[B3PW91] sinoite (Si2N2O), (010) in-plane biaxial strain of -4.5%: calculated band gap = 7.73 eV
[DFT-HSE06] monoclinic Ca3WO6 (P21/c), under +0.75% shear between [100] and [010]: calculated band gap = 4.70 eV; vs measured: unstrained Ca3WO6 (P21/c): band gap = 3.6 eV (powder, diffuse reflectance)